Calculated properties

r2SCAN meta-GGA predicts that Y₂PtSn [I4₁md] (NM calculation) has a ρ of 8.17 g/cm³, a cohesive energy of 5.36 eV per atom and an electronic density of states at the Fermi level N(EF) of 0.494 per eV per atom.

r2SCAN+U gives Sr₂NiRhO₆ [I4/m] a ρ of 5.98 g/cm³.

GGA-PBE gives LiAuO₂ [Pmna] a calculated smallest direct gap of 1.41 eV.

r2SCAN+U gives Li₂Fe₂(PO₄)(P₂O₇) [P1] a ρ of 3.33 g/cm³ and a decomposition energy ΔEd (compound minus competing phases) of 55 meV atom⁻¹.

r2SCAN meta-GGA predicts that Li₂V₅O₇ [P1̄] has a calculated smallest direct gap of 0.25 eV.

r2SCAN meta-GGA predicts that Li₂AlBS₄ [I4̄] has an atomic volume of 17 Å3/atom.

r2SCAN+U gives Ba₂FeRuO₆ [I4/mmm] a ρ of 6.76 g/cm³.

GGA-PBE gives Tm2AlO4Br [Cmcm] an E_f of -3.1 eV per atom.

r2SCAN+rVV10 gives K2NaGdCl6 [I4/m] an atomic volume of 28 Å3/atom.

GGA-PBE gives PtSn4 [Ccce] a net magnetic moment μ of 0.0 Bohr magnetons per atom.

r2SCAN meta-GGA predicts that dibarium ferrite (Ba₂Fe₂O₅) [Cm] has a ρ of 5.35 g/cm³, a decomposition energy ΔEd (compound minus competing phases) of 6 meV atom⁻¹ and a cohesive energy of 5.39 eV per atom.

HSE06 hybrid DFT gives CaGa₂O(BO₃)₂ [R32] a calculated smallest direct gap of 5.79 eV, a ρ of 3.14 g/cm³ and a decomposition energy ΔEd (compound minus competing phases) of 18 meV atom⁻¹.

HSE06 hybrid DFT predicts that Ac₂SbI₃ [Pc] has a calculated smallest direct gap of 1.51 eV.

rev-vdW-DF2 gives HfTiC [F-43m] a net magnetic moment μ of 0.0 Bohr magnetons per atom.

r2SCAN meta-GGA gives K2WTcO6 [Fm-3m] a magnetization of 0.00 T.

r2SCAN meta-GGA gives NaEu₂Cl₆ [P3̄] a maximum on-site magnetic moment of 6.48 μB, a magnetization of 0.71 T, an absolute DOS spin polarization at EF of 100 % and an energy gain of the FM state over the most stable alternative spin configuration of 2 meV per magnetic atom.

HSE06 hybrid DFT gives Sr₂Zn₂As₃ [C2/m] a calculated electronic band gap of 0.7 eV.

HSE06 hybrid DFT gives NaBeSb [P6̄m2] a calculated smallest direct gap of 1.99 eV.

r2SCAN+U gives Mn₂FeAsO₈ [Cmmm] a ρ of 5.37 g/cm³ and a decomposition energy ΔEd (compound minus competing phases) of 22 meV atom⁻¹.

GGA-PBE gives LiHoS2 [R-3m] a modulus of rigidity of 29 GPa and a Young's modulus E of 72 GPa.

HSE06 hybrid DFT gives K3LiCr2O8 [P-3m1] a calculated smallest direct gap of 4.42 eV.

r2SCAN meta-GGA gives KB₂AsO₆ [Cc] an E_f of -2.1 eV per atom.

r2SCAN meta-GGA gives ZnNi(CN)₂ [R3m] an atomic volume of 11 Å3/atom.

r2SCAN meta-GGA gives cobalt dioxide (CoO₂) [I4̄2d] an atomic volume of 19 Å3/atom. When CoO2 (Cm) is measured, the volume is 10.12 Å³/atom (diffraction).